First-principles data

Q: What does DFT (r2SCAN) give for the α-potassium bifluoride (100) surface (5.5 Å thick film)?
A: The γ_surf is 0.28 J/m2.

Q: What does SCAN give for the (110) surface of galena (lead sulfide) (10.6 Å thick film) (remark: doubtful: it includes the strain energy of another functional's geometry)?
A: The γ_surf is 0.57 J/m2.

Task: estimate the PET-OMat-S (machine-learned potential) result for TiMoN2 (P-6, hexagonal).
Answer: ΔH_f -0.93 eV/atom

Q: What does DFT-PBEsol give for the HgMg3S2Te2 (11-20) surface (P3m1, trigonal) (8.6 Å thick film)?
A: The γ_surf is 0.27 J/m2.

Q: What does PBE+D3 give for a neutral vacancy on the sulfur sublattice (V_S) in a sheet of In2SeS (36-atom cell, μ_i = μ_i(pure element)) (remark: doubtful: it includes the strain energy of another functional's geometry)?
A: The ΔE_f is 2.43 eV.

Task: estimate the DFT-PBEsol result for elpasolite Cs2KCrF6.
Answer: ΔH_f -2.85 eV/atom

Q: What does DFT (r2SCAN) give for an atomically thin sheet of GeCrTe3 (R-3, rhombohedral) (1-layer-thick film)?
A: The m_e* is 0.53 mₑ.

Q: What does PET-OMat-S+D3(BJ) (machine-learned potential) give for In3GaAl4P6As2 (Pm, monoclinic)?
A: The bulk modulus is 73 GPa.

Q: What does SCAN give for In2TeSe (P3m1, trigonal) (remark: doubtful: it includes the strain energy of another functional's geometry)?
A: The ΔH_f is -0.50 eV/atom.

Task: estimate the DFT-PBE result for a film, in (110) orientation, of ZnTe (zinc telluride) (~9 Å thick, outermost Te replaced by O).
Answer: E_vac − E_F 5.27 eV

Q: What does PET-MAD-S 1.6 (machine-learned potential) give for Zr2N (P4_2/mnm, tetragonal)?
A: The volume is 16.2 A^3/atom.

Task: estimate the PET-OMat-S (machine-learned potential) result for Al3Co (Pm-3m, cubic).
Answer: VRH shear modulus G 61.90 GPa, Young's modulus (Voigt–Reuss–Hill average) 160.7 GPa, highest zone-center phonon frequency of the computed cell 398.6 cm-1, ΔE_mix vs. Fm-3m Al and Fm-3m Co -226.5 meV/atom, Poisson's ratio from the Hill-averaged bulk and shear moduli 0.298 and v_L (polycrystal) 7.091 km/s

Task: estimate the DFT (r2SCAN) result for aluminum at the cadmium position (Al_Cd) in Nb2Cd3P4 (P-43m, cubic) (on 1 of 12 sublattice sites).
Answer: a 5.817 angstrom, average of the 4 shortest interatomic distances from the doping site 2.388 angstrom and per-atom volume change ΔV/V_0 -1.105 %

Q: What does DFT-PBEsol give for the CoNiGeSi (010) surface (Pmn2_1, orthorhombic) (5.3 Å thick film)?
A: The density of states N(E) averaged over approximately E_F ± 0.2 eV is 1.060 states/eV per atom.

Q: What does DFT (r2SCAN) give for the (001) surface of InGaS3 (C2/m) (7.0 Å film)?
A: The mean nearest-neighbour distance is 2.304 angstrom and the shortest interatomic distance d_min is 2.206 angstrom.

Task: estimate the PET-MAD-S 1.6 (machine-learned potential) result for a neutral Hf vacancy in a sheet of HfZrPtS6 (36-atom cell, from the pure elements).
Answer: ΔE_f 9.52 eV

Task: estimate the RPBE result for neutral antisite yttrium on the scandium sublattice (Y_Sc) (site 1 of 3) in YScN2 (Cm, monoclinic) (supercell of 36 atoms).
Answer: calculated ε(lowest unoccupied) − ε(highest occupied) 0.084 eV

Q: What does DFT-PBE give for Ge3Si (P-3m1)?
A: The a is 4.013 angstrom and the lattice constant c is 13.16 angstrom.

Q: What does HSE06@PBE give for the AgAsO2 (001) surface (C2, monoclinic) (12.6 Å thick film)?
A: The calculated direct band gap is 3.743 eV.

Task: estimate the hybrid DFT (HSE06) result for the CuPt-ordered In2AsSb (11-20) surface (R3m, rhombohedral) (6.8 Å thick film).
Answer: CBM depth below vacuum 4.22 eV

Q: What does DFT-PBE give for the (001) surface of Ruddlesden-Popper Sr2TiO4 (I4/mmm) (18.8 Å film)?
A: The calculated energy gap is 2.02 eV.
Measurements on bulk Sr2TiO4 (I4/mmm) find a band gap of 3.5 eV (powder, UV-Vis against BaSO4).

Task: estimate the MACE-MPA-0 (machine-learned potential) result for a neutral vacancy on the oxygen sublattice (V_O) (site 3 of 4) in SnGeSi2O8 (C2, monoclinic) (24-atom cell, μ_i = μ_i(pure element)).
Answer: ΔE_f 4.13 eV

Q: What does PBE+D3(BJ) give for an atomically thin sheet of Sb2SeTe2 (R3m, rhombohedral) (2-layer)?
A: The mean nearest-neighbour distance is 2.952 angstrom, the separation of the outermost nuclei along the surface normal is 17.04 angstrom and the average layer-to-layer distance is 9.780 angstrom.

Q: What does DFT-PBEsol give for the (100) surface of WIrO4 (Cmmm) (6.5 Å film)?
A: The γ_surf is 1.61 J/m2.

Q: What does DFT-PBEsol give for an atomically thin sheet of SnPtS4 (C2/m, monoclinic) (2-layer)?
A: The E_vac − E_VBM is 6.17 eV.

Q: What does HSE06@PBE give for the SnHfS3 (010) surface (Pnma, orthorhombic) (3.7 Å thick film)?
A: The E_vac − E_VBM is 6.64 eV.

Task: estimate the DFT (LDA) result for a neutral vacancy on the boron sublattice (V_B) in w-boron nitride (biaxial ε_∥ = +2.4% on (0001), 48 atoms/cell).
Answer: total magnetization of the cell 3 μ_B and maximum local spin moment 0.497 μ_B

Q: What does SevenNet-0 (machine-learned potential) give for the monoclinic Nb6C5 (110) surface (C2/m, monoclinic) (9.1 Å thick film)?
A: The γ_surf is 2.29 J/m2.

Q: What does DFT (r2SCAN) give for the AgCu (11-20) surface (R-3m, rhombohedral) (9.6 Å thick film)?
A: The density of states N(E) averaged over approximately E_F ± 0.2 eV is 0.277 states/eV per atom.

Q: What does PBEsol+D3 give for a sheet of CdCl2 (R-3m) (1 layer)?
A: The CBM depth below vacuum is 3.71 eV.

Q: What does DFT (r2SCAN) give for the KHg2 (110) surface (Imma, orthorhombic) (6.5 Å thick film) (remark: doubtful)?
A: The E_vac − E_F is 2.69 eV.

Q: What does GFN1-xTB (tight binding) give for HfGeSi4N8 (Pm)?
A: The highest zone-center phonon frequency of the computed cell is 988.7 cm-1.